Calculated properties

| Crystal | Symmetry | System | Method | Remark | Result | measured |
|---|---|---|---|---|---|---|
| N2O3 | P21/m, #11 | - | r2SCAN+D4 | - | volume 14.6 Å³/atom | N2O3 (P212121): volume 14.18 Å³/atom (diffraction) |
| LiFeO2 | I-42d, #122 | - | r2SCAN+U | - | computed least direct gap 3.57 eV | - |
| Tm5Re2O12 | C2/m, #12 | - | r²SCAN | 4f moments left out; the magnetic order is undecided | net magnetic moment 0.05 μB/atom | - |
| ScCuSi | P-62m, #189 | - | r²SCAN | - | bulk modulus 120 GPa | - |
| Cu2ZnCl4 | I-42m, #121 | - | r²SCAN | - | formation energy -0.91 eV/atom | - |
| NaBiF4 | P3, #143 | - | r2SCAN+rVV10 | - | density 6.61 g/cm³; energy above competing phases -24 meV/atom; cohesive energy 4.01 eV/atom | - |
| LiOH | Ama2, #40 | - | r2SCAN+rVV10 | - | formation energy -1.67 eV/atom | LiOH (P4/nmm): formation enthalpy -485 kJ/mol, or -1.68 eV/atom (298 K) |
| KCuMnS2 | P42/mmc, #131 | - | r²SCAN | - | largest atomic moment 3.95 μB; magnetisation 0.00 T; lead of parallel spins over the best other order -165 meV per magnetic atom | - |
| NaAlTe2 | Pna21, #33 | - | HSE06 | - | volume 34.6 Å³/atom | - |
| CsGaSiS4 | I222 | - | PBE | - | volume 32.7 Å³/atom | - |
| CsCuCrSe3 | Cmcm, #63 | - | a learned potential, which relaxed it where DFT didn't | - | volume, as a learned potential alone relaxes it 24.14 Å³ per atom; formation energy, as a learned potential alone relaxes it -0.742 eV per atom; energy above rivals, as a learned potential alone relaxes it 57 meV per atom | - |
| LuCo2B6 | Immm, #71 | compare: mixture | RPBE against the same mixture | - | energy in RPBE above the mixture of its competing phases 47 meV per atom | - |
| CdGe2I6 | Pm | - | r2SCAN+D4 | - | formation energy -0.39 eV/atom | - |
| Mn3As2 | Pmc21, #26 | - | r²SCAN | - | formation energy -0.41 eV/atom | - |
| Cs2RbHfF7 | P4/mbm, #127 | - | r²SCAN | - | density 4.78 g/cm³; energy above competing phases 36 meV/atom; cohesive energy 4.86 eV/atom | - |
| Rb4NiPd3F12 | R-3m, #166 | - | r2SCAN+U | - | net magnetic moment 0.00 μB/atom | - |
| Ba2MgInBi4 | Cm, #8 | - | r²SCAN | - | formation energy -0.67 eV/atom | - |
| CaBi2Te2Se2 | R-3m | - | rev-vdW-DF2 | - | density 6.56 g/cm³; energy above competing phases 27 meV/atom | - |
| Pb3BeO4 | P63, #173 | - | HSE06 | - | computed least direct gap 3.70 eV; density 7.89 g/cm³; energy above competing phases 22 meV/atom | - |
| MnWO4 | I41md, #109 | - | a test of r2SCAN+U's magnetic order (no splitting calculated) | - | mean altermagnetic splitting in HSE06 0.000 eV | - |
| Pb2WO5 | C2/m | - | PBE | - | volume 18.8 Å³/atom | - |
| SiBCP | R3m, #160 | - | PBE | - | volume 11.2 Å³/atom | - |
| Tl4AgInTe4 | I222, #23 | - | r2SCAN+rVV10 | - | formation energy -0.30 eV/atom | - |
| CeAgSi2 | Cmcm, #63 | - | PBE | - | density 6.49 g/cm³; energy above competing phases -5 meV/atom; cohesive energy 4.51 eV/atom; states at Fermi level 1.22 per eV per atom | - |